Simulation summary

| formula | symmetry | experiment | functional | remark | top optical phonon [cm-1] |
|---|---|---|---|---|---|
| Nb2AsP | #44 | - | PET-OMat-S (machine-learned potential) | without LO-TO splitting | 358 |
| NaLi6Sc | R-3m | - | PET-OMat-S (machine-learned potential) | without LO-TO splitting | 318 |
| MgGeO3 | #12 | MgGeO3 (R-3): highest zone-centre phonon 719 cm⁻¹ (powder, 293 K, Raman spectroscopy) | MACE-MPA-0 (machine-learned potential) | without LO-TO splitting | 769 |
| beta-Sn3N4 | #176 | - | PBEsol | without LO-TO splitting | 765 |
| MoWTe4 | #8 | - | rVV10 | without LO-TO splitting | 262 |
| Ce2PAs | R-3m | - | MACE-MPA-0 (machine-learned potential) | without LO-TO splitting | 232 |
| Mo2AsP | Pmc21 | - | PET-OMat-S (machine-learned potential) | without LO-TO splitting | 374 |
| AgCa2Ge | #38 | - | PET-OMAD-S (machine-learned potential) | without LO-TO splitting | 198 |
| NiPt3S4 | #47 | - | PBE | without LO-TO splitting | 466 |
| ScSbSe2Te | #160 | - | MACE-MPA-0+D3(BJ) (machine-learned potential) | without LO-TO splitting | 237 |
| In4CuAg | #67 | - | PBEsol | without LO-TO splitting | 215 |
| Au5CuSn6 | P-3m1 | - | PBEsol | without LO-TO splitting | 217 |
| Nb2TaP3 | #9 | - | PET-OMAD-S (machine-learned potential) | without LO-TO splitting | 395 |
| W2MoGeSi5 | Cm | - | PBEsol | without LO-TO splitting | 427 |
| Hf3CN2 | #139 | - | PET-OMAD-S (machine-learned potential) | without LO-TO splitting | 600 |
| Zn2SeTe | #156 | - | PBE | without LO-TO splitting | 197 |